zinc blende gallium(III) phosphide | DFT-PBE | computed minimum direct band gap: 1.586 eV; vs measured: smallest direct gap 2.78 eV (zincblende, 300 K, at zone centre)
InAl5Sb2As4 (space group Pmm2) | PBE0@PBE | computed minimum direct band gap: 1.896 eV
NiPt (space group R-3m), +2% biaxial strain in the (0001) plane, other dimensions held | DFT (LDA) | computed band gap: 0.00 eV; vs measured: unstrained Pt0.5Ni0.5 (alloy, disordered fcc, Fm-3m): band gap 0 eV (a metal, no gap)
La2NiO4 (space group I4/mmm) | DFT-PBEsol | density ρ: 6.866 g cm⁻³ | average nearest-neighbor distance: 2.179 angstrom | cell length a: 3.919 angstrom | lattice constant c: 12.61 angstrom | mean bond length between the Ni site and its 4 nearest neighbours: 1.960 angstrom; vs measured: a = 3.855, c = 12.652 Å (K2MgF4 type); La2NiO4 (Fmmm): density 7.02 g/cm³ (powder, 298 K, from literature cell parameters, X-ray density)
Ti2AlC MAX phase (space group P63/mmc) | DFT (LDA) | near-Fermi-level density of states (DOS, window half-width ≈ 0.2 eV): 0.346 states/eV per atom
TaMo3C4 (space group Pm-3m), on the lattice of TaTi3C4 | DFT-PBEsol | Poisson's ratio (Hill): 0.280 | longitudinal sound speed in the polycrystalline material: 7.895 km s⁻¹ | speed of sound (shear waves, polycrystal): 4.366 km s⁻¹ | Debye temperature from elastic constants: 667.1 K
4H-tin(IV) sulfide (space group P63mc), -1.6% biaxial strain in the (0001) plane | PBE+D3 | energy relative to the unstrained structure: 5.519 meV per atom | average in-plane stress (tensile positive): -2.433 GPa
ordered CdSe0.5S0.5 (space group Ima2) | revPBE (remark: doubtful: it includes the strain energy of another functional's geometry) | E − E(P-4m2 ordering): 0.837 meV per atom
ScSbSeTe2 (space group Cm) | DFT-HSE06 | computed band gap: 0.71 eV
ordered Sn0.5Ge0.5Se (space group Pmc21) | rev-vdW-DF2 | reciprocal of the direction-averaged inverse hole effective mass: 0.356 mₑ
alpha-arsenic monosulfide | rev-vdW-DF2 | average volume per atom: 24.4 Å^3/atom; vs measured: volume 25.04 Å³/atom (diffraction)
LiErSe2 (space group R-3m), -1.2% biaxial strain in the (0001) plane | DFT-PBE | Fermi velocity averaged over the Fermi surface: 0.901 10⁵ m/s | largest local spin magnetic moment μ_spin: 2.720 μ_B | energy relative to the unstrained structure: 2.045 meV per atom | average in-plane stress (tensile positive): -1.050 GPa
CoPd (space group Pm-3m) | r2SCAN+rVV10 | magnetic moment: 1.20 μB per atom; vs measured: CoPd (phase not stated): saturation moment per atom 1.16 μB
BiSb3Te6 (space group R3m), -1.5% biaxial strain in the (0001) plane | PBE+D3(BJ) | perpendicular strain ε_⊥ along the (0001) normal: 1.661 %
bcc chromium metal | DFT-PBE (remark: doubtful) | C44: 102.2 GPa | Poisson's ratio (Hill): 0.288 | longitudinal sound speed in the polycrystalline material: 7.582 km s⁻¹ | speed of sound (shear waves, polycrystal): 4.133 km s⁻¹ | Debye temperature from elastic constants: 607.2 K; vs measured: C44 99 GPa (bcc, 298 K), Poisson's ratio 0.213 (bcc, polycrystal), longitudinal speed of sound 6850 m/s (A2 (bcc), 323 K), transverse speed of sound 4005 m/s (293 K), Debye temperature 630 K (low-temperature value)
ScCuCr2S4 (space group P4/mmm), at 5 GPa | DFT-PBE | largest local spin magnetic moment μ_spin: 0.774 μ_B
Ti2ZrMoC4 (space group C2/m), -1% biaxial strain in the (001) plane | DFT-PBE | average volume per atom: 10.7 Å^3/atom
ordered Hf0.5Zr0.5O2 (space group P-4m2), +2.4% biaxial strain in the (100) plane | PET-MAD-S 1.6 (machine-learned potential) | average volume per atom: 11.5 Å^3/atom
MgCdS2 (space group R3m) | DFT-r2SCAN | average volume per atom: 24.0 Å^3/atom
PbSiGe2 (space group P3m1), +1.6% biaxial strain in the (0001) plane | DFT-PBEsol | average volume per atom: 27.0 Å^3/atom
NaCl-type potassium bromide | GW (G0W0 from PBE) | computed band gap: 7.02 eV; vs measured: band gap 7.4 eV
Ru9Rh (space group P-6m2), -1% biaxial strain in the (0001) plane | SevenNet-0 (machine-learned potential) | average volume per atom: 13.9 Å^3/atom
FeNiB2 (space group Pmn21), +0.75% uniaxial strain along [100] | DFT-PBE (remark: doubtful) | near-Fermi-level density of states (DOS, window half-width ≈ 0.2 eV): 0.331 states/eV per atom
Co (space group Fm-3m), +1.5% uniaxial strain along [111], other dimensions held | DFT-PBE | magnetic moment: 1.67 μB per atom; vs measured: unstrained Co (fcc, Fm-3m): saturation moment per atom 1.7 μB (approximate value)
ordered Hf0.2Ti0.8N (space group I4/m) | DFT-PBEsol | computed band gap: 0.00 eV
Ga3AlN4 (space group Pm), Pm order with 33% unlike pairs | DFT-PBEsol | ΔE_f: -0.85 eV per atom
ZnSiCS (space group P3m1), on the lattice of CdSiCS | DFT-r2SCAN | computed minimum direct band gap: 0.821 eV
Ni2GaAl2 (space group P3m1) | DFT-PBE | average volume per atom: 14.0 Å^3/atom
HfWN2 (space group P-6m2) | DFT-PBE | Debye temperature from elastic constants: 482.0 K
2H-silver indium oxide | DFT-PBE | density ρ: 6.892 g cm⁻³ | average nearest-neighbor distance: 2.127 angstrom | cell length a: 3.338 angstrom | lattice constant c: 12.72 angstrom | mean bond length between the In site and its 6 nearest neighbours: 2.209 angstrom
lanthanum chromium oxide (space group Pm-3m) | AM05 (remark: not the ground state) | computed band gap: 0.00 eV; vs measured: LaCrO3 (Pnma): band gap 3.21 eV (powder)
CoZn (space group P-6m2), +0.75% biaxial strain in the (0001) plane | CHGNet 0.3.0 (machine-learned potential) | energy relative to the unstrained structure: 0.947 meV per atom | average in-plane stress (tensile positive): 1.671 GPa